Calculated properties

Formula  Symmetry  Case  Theory  Remark  Result  measured
TaS2H  R3m  sheet, 4 layers  HSE06+D3  -  distance between the outermost atomic planes 22.50 angstrom; mean interlayer distance 6.422 angstrom  -
SrIn2P2  R-3m  Sn substituting for P, 1 in 14  DFT-r2SCAN  -  computed largest Eg near the Fermi energy 0.250 eV; computed HOMO-LUMO energy gap ΔEHL 0.000 eV  -
orthorhombic Ta4W3Ru  #47  neutral vacant tungsten site (Va(W)) (site 2 of 2), 32-atom host supercell  HSEsol  -  near-Fermi-level density of states (DOS, window half-width ≈ 0.4 eV) 0.491 states/eV per atom  -
orthorhombic La4SSe5  #71  (100) slab, 4.3 Å thick film  DFT-HSE06  doubtful: it includes the strain energy of another functional's geometry  surface energy 0.57 J/m^2  -
rhombohedral Ba2Pt6GeAs  #166  -  DFT-PBEsol  -  V/N 21.3 Å³ per atom  -
cubic VMn2Ga  #225  (110) slab, 4.1 Å thick film  LDA+SOC  doubtful  near-Fermi-level density of states (DOS, window half-width ≈ 0.2 eV) 1.227 states/eV per atom; maximum local spin moment 2.965 Bohr magnetons; maximum on-site orbital magnetic moment (absolute value) 0.029 Bohr magnetons  -
tetragonal Sr2Mg2SiGe  #99  zinc on the magnesium site (Zn(Mg)), site fraction 1/8  DFT-r2SCAN  -  near-Fermi-level density of states (DOS, window half-width ≈ 0.4 eV) 0.096 states/eV per atom  -
Rb2Au2SeTe  Amm2  (010) surface, 3.5 Å film  DFT-HSE06  doubtful: the cells may differ in a second way, such as a distortion that only some of them made, so their differences needn't come from the stated change  electron affinity 2.30 eV  -
CsCl-type RuSi  -  scandium on the ruthenium site (Sc(Ru)), site fraction 1/16  DFT (LDA)  -  near-Fermi-level density of states (DOS, window half-width ≈ 0.4 eV) 0.345 states/eV per atom  -
monoclinic Hf2TiN2  #12  (001) slab, 5.6 Å thick film  DFT-PBEsol  -  near-Fermi-level density of states (DOS, window half-width ≈ 0.2 eV) 0.788 states/eV per atom  -
orthorhombic CoTeO3  #62  (001) slab, 10.5 Å thick film  DFT-PBEsol  not the ground state  electron affinity 4.50 eV  -
Hf2Fe3Sn  P63/mmc  (10-10) surface, 4.4 Å film  DFT-PBEsol  -  surface energy 2.57 J/m^2  -
hexagonal Hf3Zr3GaSb2  #189  -  PET-OMAD-S (machine-learned potential)  -  shear modulus (VRH average) 53.25 GPa; aggregate Young's modulus Y (VRH) 137.6 GPa; elastic constant C11 188.6 GPa; elastic constant C12 76.86 GPa; elastic constant C13 84.18 GPa; elastic constant C33 134.4 GPa  -
Ir5CuAl4  P4/mmm  -  DFT-HSE06  -  computed VBM–CBM gap 0.00 eV  -
monoclinic MgGeO3  #8  -  DFT-PBEsol  -  incompressibility 124 GPa  MgGeO3 (ilmenite, R-3): bulk modulus = 195 GPa
rhombohedral Cd3PbTa4O14  #166  -  MACE-MPA-0+D3(BJ) (machine-learned potential)  -  V/N 13.3 Å³ per atom  -
orthorhombic Hf4Fe4Ir2Rh2Al3In  #42  -  DFT-HSE06  -  ΔHf -0.60 eV atom⁻¹  -
Ag2SiAs2  I-42d  (110) surface, 14.4 Å film  DFT-HSE06  -  nearest-neighbor distance averaged over all atoms 2.451 angstrom; slab thickness between the outermost nuclei 13.71 angstrom; min. internuclear distance 2.281 angstrom  -
orthorhombic Ga2BN3  #44  neutral antisite gallium on the nitrogen sublattice (Ga(N)) (next to 1 B), 30-atom host supercell  WC  -  computed HOMO-LUMO energy gap ΔEHL 0.884 eV  -
stannite Cu2HgSiTe4  #121  titanium on the mercury site (Ti(Hg)), site fraction 1/4  DFT-r2SCAN  -  total spin magnetic moment of the cell 1.988 Bohr magnetons; maximum local spin moment 1.595 Bohr magnetons  -
hexagonal HfCoSn  #190  neutral antisite cobalt on the hafnium sublattice (Co(Hf)), 36-atom simulation cell, with respect to the elemental phases  DFT-PBEsol  -  defect formation energy 2.87 eV  -
tetragonal Sc4AsTe3  #139  bromine on the tellurium site (Br(Te)) (site 1 of 2), site fraction 1/12  DFT-HSE06  -  near-Fermi-level density of states (DOS, window half-width ≈ 0.4 eV) 0.431 states/eV per atom  -
cubic La2IrPd  #225  -  PET-OMAD-S (machine-learned potential)  -  ΔHf -0.77 eV atom⁻¹  -
orthorhombic Pd10Au2InBi3  #47  -  MGGAC  doubtful  near-Fermi-level density of states (DOS, window half-width ≈ 0.4 eV) 0.523 states/eV per atom  -